Simulation summary

## monoclinic PtTaTe4 (P2/m)
PBE+D3(BJ) results
average DOS within approximately ±0.2 eV of the Fermi level: 0.600 states/eV per atom

## tetragonal Ag2KBN2 (I4/mmm)
PBE+D3 results
remark: doubtful
average DOS within approximately ±0.2 eV of the Fermi level: 0.069 states/eV per atom

## tetragonal TiScN2 (P4/mmm)
DFT (PBEsol) results
remark: doubtful: it includes the strain energy of another functional's geometry
formation energy from the elements: -2.07 eV/atom

## tetragonal TaRbCs2O8 (I-42m)
MACE-MPA-0 (machine-learned potential) results
stiffness matrix element C44: 13.88 GPa

## LaTi2SbO6 (Cm)
DFT (PBEsol) results
volume per atom: 12.3 Å3/atom

## trigonal ordered GaP0.5Sb0.5 (P3m1)
PET-OMat-S (machine-learned potential) results
volume per atom: 25.4 Å3/atom

## orthorhombic ordered BaZr0.5Ti0.5O3 (Pmm2), [100] axis strained uniaxially by -0.8%
DFT (PBEsol) results
largest O–ligand distance in the first coordination shell: 2.123 Å
average transverse strain: 0.202 %

## cubic PtIn6Ge2O9 (Fm-3m), +1.5% biaxial strain parallel to (001), zero out-of-plane strain
DFT (PBE) results
E_strain: 4.444 meV/atom
mean biaxial stress (tension positive): 3.566 GPa

## cubic Cu2Co (Fm-3m)
DFT (PBE) results
lowest optical phonon frequency at Γ (imaginary shown as negative): 165.5 1/cm

## tetragonal barium iron niobate (P4/mmm)
DFT (PBEsol) results
remark: not the ground state
average DOS within approximately ±0.2 eV of the Fermi level: 0.259 states/eV per atom
spin polarization around the Fermi energy: -41.32 %
arithmetic mean of the Voigt and Reuss shear moduli: 88.68 GPa
Young's modulus E in the Hill approximation: 219.3 GPa
stiffness matrix element C11: 309.5 GPa
stiffness matrix element C12: 92.15 GPa

## PdPtTe2 (P-3m1), +2.4% uniaxial strain along [1-100], other dimensions held
DFT (PBEsol) results
calculated E_gap: 0.00 eV

## BaLa2HfO6 (R32)
MACE-MPA-0 (machine-learned potential) results
volume per atom: 17.7 Å3/atom

## Sb2STe2, sheet, biaxial strain ε∥ = +2.4%
DFT (r2SCAN) results
remark: doubtful
directionally averaged hole effective mass (harmonic mean): 0.852 m0

## cubic boron nitride (F-43m), biaxially strained by -2% in the (001) plane
DFT (PBE) results
E_strain: 13.90 meV/atom
mean biaxial stress (tension positive): -18.85 GPa

## Zr2CN (P4/mmm), +3% uniaxial strain along [001], other dimensions held
DFT (PBEsol) results
average DOS within approximately ±0.2 eV of the Fermi level: 0.259 states/eV per atom
mean Fermi speed: 7.869 10⁵ m/s
E_strain: 16.32 meV/atom
σ (uniaxial, tension positive): 13.73 GPa

## hexagonal cesium magnesium bromide (P63/mmc)
PET-OMat-S (machine-learned potential) results
volume per atom: 35.1 Å3/atom

## orthorhombic NiCo3Si2 (Amm2)
DFT (PBEsol) results
crystal density: 7.738 g/cc
average nearest-neighbor distance ⟨dNN⟩: 2.271 Å
unit-cell parameter a: 3.949 Å
lattice constant b: 2.664 Å
cell length c: 11.90 Å
average nearest-neighbor distance at the 14-coordinate Si site: 2.540 Å

## tetragonal LiHfGe (I4/mmm)
DFT (PBEsol) results
average DOS within approximately ±0.2 eV of the Fermi level: 0.357 states/eV per atom

## A-type Lu2O3 (P-3m1)
CHGNet 0.3.0 (machine-learned potential) results
volume per atom: 12.7 Å3/atom
lab value: Lu2O3 (I213): volume = 13.94 Å³/atom (diffraction)

## tetragonal silver gallium sulfide
PET-OMAD-S (machine-learned potential) results
volume per atom: 21.0 Å3/atom
lab value: volume = 21.15 Å³/atom (diffraction)

## monoclinic ZnSnSeTe (Pm)
DFT (PBEsol) results
volume per atom: 28.0 Å3/atom

## orthorhombic NiPdGe2 (Pmn21), biaxially strained by -0.8% in the (010) plane
optB86b-vdW results
calculated E_gap: 0.00 eV

## NdFeSi (P4/nmm)
DFT (PBE) results
unit-cell parameter a: 4.068 Å
cell length c: 6.856 Å
crystal density: 6.679 g/cc
average nearest-neighbor distance ⟨dNN⟩: 2.539 Å
d_min(Nd–first shell): 2.957 Å
largest Nd–ligand distance in the first coordination shell: 3.282 Å
lab value: a = 4.057, c = 6.893 Å (PbFCl type)

## orthorhombic NbBiLi2O6 (Amm2)
DFT (PBE) results
directionally averaged hole effective mass (harmonic mean): 3.233 m0